Calculated properties

Ir₂PdSi₂ (iridium palladium silicide) (space group P4/mbm) was studied in BLYP, where its calculated VBM–CBM gap equals 0.00 eV.
Within LDA, Cu₂AgNi₃O₆ (copper silver nickel oxide) (space group C2/m) is found to have a calculated VBM–CBM gap of 0.00 eV.
Au₂SnSb (gold tin antimonide) (space group R-3m) was studied in r2SCAN+SOC, where its calculated VBM–CBM gap equals 0.00 eV.
In the lab, bulk NbNi2Ga (Fm-3m) shows a band gap of 0 eV (a metal, no gap). Within WC, the (110) facet of Heusler NbNi₂Ga (space group Fm-3m) (8.4 Å film) is found to have a calculated VBM–CBM gap of 0.00 eV.
The (110) facet of Zr-Au-Zn compound Zr₂AuZn (space group P4/mmm) (8.7 Å film) was studied in rev-vdW-DF2, where its calculated VBM–CBM gap equals 0.00 eV.
Within PBEsol, Sr2Ag (space group I4/mcm) is found to have a calculated VBM–CBM gap of 0.00 eV.
The (110) surface of MoCu (space group P4/mmm) (7.2 Å film) was studied in LDA, where its calculated VBM–CBM gap equals 0.00 eV.
The (100) facet of Ru-Sn compound RuSn₂ (space group I4/mcm) (6.4 Å film) was studied in r2SCAN+SOC, where its calculated VBM–CBM gap equals 0.00 eV.
Within PBEsol, the (110) facet of Ta-Mn compound TaMn (space group Pm-3m) (6.4 Å film) is found to have a calculated VBM–CBM gap of 0.00 eV.
the Ti-W compound Ti₃W₄ (space group Fmm2) was studied in HISS, where its calculated VBM–CBM gap equals 0.00 eV.
In the lab, WS2 (R3m) shows a band gap of 2.56 eV (film, 1 layer, UPS and inverse photoemission). A two-dimensional (2D) nanosheet of rhombohedral WS₂ (3 layers) was studied in HSE06+D3(BJ), where its calculated VBM–CBM gap equals 1.73 eV.
The (11-20) facet of RbLiSnF₆ (rubidium lithium tin fluoride) (space group P312) (8.1 Å film) was studied in PBEsol, where its calculated VBM–CBM gap equals 2.35 eV.
Within HSE06, a (100) film of Zr3Ga3Al (about 10 Å thick (on the ordered crystal's own axes), with Cd for the outermost Al) is found to have a calculated VBM–CBM gap of 0.00 eV.
Within r2SCAN, the (101) facet of Ti-Fe-Ir compound Ti₃FeIr₂ (space group P4/mmm) (11.2 Å film) is found to have a calculated VBM–CBM gap of 0.00 eV.
Within HSE06, the (001) facet of SrTcO₃ (strontium technetium oxide) (space group C2/m) (12.3 Å film) is found to have a calculated VBM–CBM gap of 0.00 eV.
Within HSE06, HfTa2Nb2C5 (space group C2/m) is found to have a calculated VBM–CBM gap of 0.00 eV.
Pt2Pd8MgInGe2 (space group I4/mmm) was studied in PBEsol, where its calculated VBM–CBM gap equals 0.00 eV.
Experiment gives TeBiCl (P63mc) a band gap of 0.77 eV (an absorption edge that doping may raise slightly, at 5 K, by infrared transmission, on thin flakes). Within HSE06+D3, TeBiCl (space group Cmc2₁) is found to have a calculated VBM–CBM gap of 1.92 eV.
Within HSE06, the (100) facet of AgCuAl₂S₄ (silver copper aluminum sulfide) (space group I-42m) (10.6 Å film) is found to have a calculated VBM–CBM gap of 1.78 eV.
Within PBEsol, the Sc-Ti-Co compound ScTiCo₂ (space group P4/mmm) is found to have a calculated VBM–CBM gap of 0.00 eV.
A thin (110)-oriented layer of Ti-Fe-Rh compound TiFe₂Rh (about 8 Å thick, with Os for the outermost Fe) was studied in LDA, where its calculated VBM–CBM gap equals 0.00 eV.
Within HSE06, the (110) surface of TiTaMoAl (space group P4mm) (4.6 Å film) is found to have a calculated VBM–CBM gap of 0.00 eV.
the Zr-Ni-Cu compound ZrNi₂Cu (space group I4/mmm) was studied in HSE06, where its calculated VBM–CBM gap equals 0.00 eV.
The (100) surface of Rb2CdF2Cl2 (space group I4/mmm) (9.1 Å film) was studied in HISS, where its calculated VBM–CBM gap equals 5.96 eV.